Calculated properties

| Compound | Space group | System | Method | Remark | Computed bandgap [eV] | experimental value |
|---|---|---|---|---|---|---|
| Pb2SSe | Pmn21 | - | DFT (PBEsol) | doubtful: the gap is so narrow that the bands may be crossed or inverted | 0.1 | PbS0.5Se0.5 (alloy, Fm-3m): band gap 0.33 eV (300 K) |
| BaMgGe | - | (100) film, about 12 Å thick, with Ca for the outermost Mg | DFT (PBE) | - | 0.0 | - |
| InTe | P63/mmc | sheet, 2 layers | HSE06@PBE | - | 1.4 | InTe (P63/mmc): band gap 1.8 eV (film, 2 layers, scanning tunnelling spectroscopy) |
| α-cristobalite SiO2 | P41212 | (001) surface, 5.2 Å film | HSE06@PBE | - | 5.2 | bulk SiO2 (amorphous, fused silica): band gap 8.9 eV |
| clausthalite (lead selenide) | - | - | DFT (LDA) | doubtful: the gap is so narrow that the bands may be crossed or inverted | 0.0 | band gap 0.28 eV (cubic, direct) |
| Ge2SiSn | I-42d | - | HSE06@PBE | - | 0.7 | - |
| ClCuGaP | R3m | - | hybrid DFT (HSE06) | - | 2.6 | - |
| CaLi2Si(110) surface | P4/mmm | 7.5 Å film | PBEsol+D3(BJ) | - | 0.0 | - |
| HZO(100) surface | Pmmn | 3.6 Å film | HSE06@PBE | - | 5.5 | - |
| HfO4Sn(001) surface | P21/c | 10.7 Å film | PBE0@PBE | - | 4.9 | - |
| AuCuInLi(110) surface | F-43m | 6.6 Å film | DFT (PBEsol) | - | 0.0 | - |
| LiAg2 | P2/m | (001) surface, 6.7 Å film | optB86b-vdW | - | 0.0 | - |
| Ga5As4Sb | Cm | (010) surface, 6.1 Å film | HSE06@PBE | - | 0.7 | - |
| I2La2Te | R-3m | - | r2SCAN+D3(BJ) | - | 0.0 | - |
| LiNaS2(010) surface | C2/m | 6.9 Å film | HSE06@PBE | - | 2.0 | - |
| AlBi2O6Ti(11-20) surface | R-3 | 5.5 Å film | DFT (r2SCAN) | doubtful: the gap is so narrow that the bands may be crossed or inverted | 0.1 | - |
| CoPd3(111) surface | Pm-3m | 8.9 Å film | DFT (PBE) | - | 0.0 | - |
| B1 cesium iodide(001) surface | - | 7.8 Å film | DFT (LDA) | - | 3.9 | bulk CsI (Pm-3m): band gap 6.2 eV |
| Li3NaNb2O12Ta2 | Cm | - | DFT (PBE) | - | 3.5 | - |
| spinel CdIn2O4 | Fd-3m | - | HSE06@PBE | - | 2.3 | - |
| sinoite (disilicon dinitride oxide) | - | (110) facet, 9.4 Å film | HSE06@PBE | - | 5.2 | - |
| CdMoO6Te | P-421m | isolated sheet, 2 layers | HSE06@PBE | - | 4.5 | bulk CdMoO6Te (tetragonal, P-421m): band gap 3.59 eV |
| CdSn2O3 | C2/m | (100) surface, 13.7 Å film | DFT (PBEsol) | - | 1.2 | - |
| Pt3S2Se4 | C2/m | isolated sheet, 1 layer | PBE+D3(BJ) | - | 1.4 | - |